First-principles data

We ran r2SCAN on CaMgPH (R-3m, No. 166) (remark: without LO-TO splitting) and found that its highest zone-center phonon frequency is 1178 cm⁻¹.
We ran HSE12s on Y2Ni2Sn (Immm) and found that its calculated band gap is 0.00 eV.
We ran mBEEF on Ca6Pb2NF (Fm-3m, No. 225) and found that its volume is 24.6 Å³ per atom.
When Sn2GeSeS2 (Cm) is calculated with PET-MAD-S 1.6 (machine-learned potential) (remark: doubtful: it relaxed to a cell whose proportions differ from the given one's by over 8%), the volume is 25.3 Å³ per atom.
We ran r2SCAN on Sr3CaSO3 (Pm-3m, No. 221) and found that its mean electron effective mass is 0.49 electron masses.
We ran MACE-MPA-0 (machine-learned potential) on SrH2SnO2BrCl (Cm, No. 8) and found that its formation energy is -1.73 eV per atom.
We ran vdW-DF-cx on BaAu2Si2 (I4/mmm, No. 139) and found that its formation energy is -0.50 eV per atom.
We ran WC on Pt2Si (I4/mmm) (+2.4% biaxial strain in the (100) plane, other dimensions held) and found that its calculated band gap is 0.00 eV.
When Zn3HgS2Se2 (R3m, No. 160) is calculated with Stillinger-Weber (force field), the lowest optical phonon at the zone centre (negative if imaginary) is 47.93 cm⁻¹.
We ran r2SCAN on LaAuGa2 (R-3m, No. 166) and found that its lattice constant a is 4.355 Å, its lattice constant c is 16.22 Å, its density is 8.886 g/cm³, its mean distance to the nearest neighbour is 2.767 Å, its shortest distance from Ga to its first shell of neighbours is 2.635 Å and its longest distance from Ga to its first shell of neighbours is 3.491 Å.
When MgPt2In (P4/mmm) is calculated with rev-vdW-DF2, the formation energy is -0.67 eV per atom.
When YPSe4 (P-1, No. 2) is calculated with rVV10, the volume is 27.3 Å³ per atom.
We ran r2SCAN+SOC on NiAs-type ScTe (P63/mmc, No. 194) (+1.5% uniaxial strain along [11-20]) (remark: doubtful) and found that its mean Fermi velocity is 2.874 10⁵ m/s.
When HfSi3C4 (P-4m2, No. 115) is calculated with r2SCAN, the volume is 11.6 Å³ per atom.
We ran r2SCAN on SrAgCuSi2 (F222, No. 22) and found that its lattice constant c is 10.21 Å, its density is 5.576 g/cm³, its mean distance to the nearest neighbour is 2.617 Å and its mean distance from Sr to its 16 nearest neighbours is 3.295 Å.
We ran r2SCAN on ScPtCu2 (P4/mmm, No. 123) (at 10 GPa) and found that its density of states within about 0.2 eV of the Fermi level is 0.583 states/eV per atom and its mean Fermi velocity is 4.377 10⁵ m/s.
We ran PET-OMAD-S (machine-learned potential) on YCu3Sb2 (P-3m1, No. 164) and found that its lowest optical phonon at the zone centre (negative if imaginary) is 55.89 cm⁻¹.
We ran PBEsol on Ca2PtGaO6 (R-3) (at 4 GPa) and found that its volume is 11.0 Å³ per atom.
When VTaNbC3 (Imm2) is calculated with r2SCAN, the volume is 10.5 Å³ per atom.
We ran PBEsol on In4P3As (P3m1) (+0.8% uniaxial strain along [0001]) and found that its volume is 26.2 Å³ per atom.
When VAu5 (P2/m) (+1.5% biaxial strain in the (001) plane) is calculated with PBEsol, the volume is 16.7 Å³ per atom.
When LaAlCl6 (Fm-3m, No. 225) is calculated with AM05, the lowest optical phonon at the zone centre (negative if imaginary) is -52.38 cm⁻¹.
When RuPtO4 (Cmmm, No. 65) (+1.2% biaxial strain in the (001) plane) is calculated with HSE06 (remark: doubtful: the run may have ended in a false, metastable or unconverged electronic or spin state), the lowest optical phonon at the zone centre (negative if imaginary) is -1361 cm⁻¹.
When ordered GeS0.5Se0.5 (I-42d, No. 122) is calculated with optB88-vdW, the calculated band gap is 0.00 eV. Measurements on GeS0.5Se0.5 (alloy, Pnma) find a band gap of 1.38 eV (polarised absorption and photoreflectance).
When tetragonal BaO2 (I4/mmm, No. 139) (+0.75% uniaxial strain along [001]) is calculated with MACE-MPA-0 (machine-learned potential), the volume is 17.5 Å³ per atom. Experiment gives unstrained BaO2 (I4/mmm) a volume of 16.52 Å³/atom (diffraction).
We ran SevenNet-0 (machine-learned potential) on LaAuO (P4/nmm) and found that its lowest optical phonon at the zone centre (negative if imaginary) is 35.65 cm⁻¹.
We ran HSE06+BSE on KMgCuS2 (P2/c) and found that its refractive index at 589 nm with excitons is 2.269.
When Mg2OS (Pmmn, No. 59) (-0.8% biaxial strain in the (001) plane) is calculated with WC, the calculated band gap is 3.25 eV.
We ran PET-OMat-S (machine-learned potential) on BeAg2SnS4 (I-4, No. 82) and found that its elastic constant C44 is 25.02 GPa, its Poisson's ratio (Hill average) is 0.344, its longitudinal speed of sound in a polycrystal is 4.404 km/s, its transverse speed of sound in a polycrystal is 2.149 km/s and its elastic Debye temperature is 258.0 K.
When InGaO3 (Pcca, No. 54) (on the lattice of BiGaO3) is calculated with r2SCAN+D3(BJ)-ATM, the lowest optical phonon at the zone centre (negative if imaginary) is -92.26 cm⁻¹, the mean electronic relative permittivity is 4.512 and the long-wavelength refractive index (mean over directions) is 2.124.
We ran PBEsol on InAl2NP2 (Imm2, No. 44) (at 4 GPa) (remark: without LO-TO splitting) and found that its highest zone-center phonon frequency is 739 cm⁻¹.
When Ru (Im-3m, No. 229) is calculated with r2SCAN, the density of states within about 0.2 eV of the Fermi level is 1.866 states/eV per atom, the mean Fermi velocity is 3.836 10⁵ m/s and the energy relative to the hcp structure is 658.9 meV/atom.